Simulation summary

A two-dimensional structure of As4Se3S3 (uniaxial strain εxx = +4%, x ∥ shortest lattice vector) was studied in GLLB-SC, where its electron effective mass m* equals 1.00 mₑ.
Within PET-MAD-S 1.6+D3(BJ) (machine-learned potential), BaPbF4 [P4/nmm] (remark: without LO-TO splitting) is found to have a top zone-centre optical mode of 426 cm-1.
Within optB86b-vdW, molybdenum is found to have an atomic volume of 15.6 Å³/atom. Experiment gives it a volume of 15.59 Å³/atom (diffraction).
Within DFT-PBEsol, YScAlN3 [Imm2] ((010) plane strained biaxially by -1%) is found to have a total energy per atom referenced to zero strain of 3.260 meV per atom and a mean in-plane stress σ∥ (positive = tensile) of -4.545 GPa.
Within DFT-r2SCAN, molybdenum phosphide [P-6m2] (uniaxial strain ε = -0.8% along [0001]) is found to have an average DOS within approximately ±0.2 eV of the Fermi level of 0.389 states/eV per atom, a mean carrier speed at the Fermi energy of 6.189 10⁵ m/s, a total energy per atom referenced to zero strain of 1.263 meV per atom and a stress along the uniaxial loading direction (positive for tension) of -3.374 GPa.
Within HSE06@PBE, a two-dimensional structure of InGaSe2 (remark: doubtful) is found to have an E_vac − E_VBM of 6.50 eV.
RbKMg2F6 [P4/mmm] was studied in HSE06@PBE, where its calculated band gap Eg equals 9.51 eV.
Within DFT-PBEsol, a two-dimensional structure of Ga4TeSeS2 (remark: doubtful) is found to have an E_vac − E_CBM of 4.19 eV.
Within DFT-PBE, orthorhombic barium disilicide is found to have a calculated band gap Eg of 0.78 eV. In experiments on it, the band gap is 1.3 eV.
Al3PN2 [Cmc21] was studied in PW91, where its electron effective mass m* equals 0.38 mₑ.
mercury chromium sulfide [Fd-3m] was studied in MACE-MPA-0 (machine-learned potential), where its ΔHf equals -0.56 eV/atom.
Within DFT-PBEsol, CoAgCu6 [P4/mmm] (remark: doubtful) is found to have an average DOS within approximately ±0.2 eV of the Fermi level of 0.601 states/eV per atom and a DOS spin polarization near EF of -57.77 %.
Within PET-OMat-S (machine-learned potential), YSc4GaN6 [P4mm] (remark: without LO-TO splitting) is found to have a top zone-centre optical mode of 612 cm-1.
Within rev-vdW-DF2, TaMoSe4 [P-6m2] is found to have an average DOS within approximately ±0.2 eV of the Fermi level of 0.442 states/eV per atom.
MgAl [P-6m2] was studied in WC, where its ΔHf equals 0.04 eV/atom.
Within r²SCANh, HgBe4SSe4 [Imm2] is found to have a calculated lowest direct band-gap energy E_dir of 2.646 eV.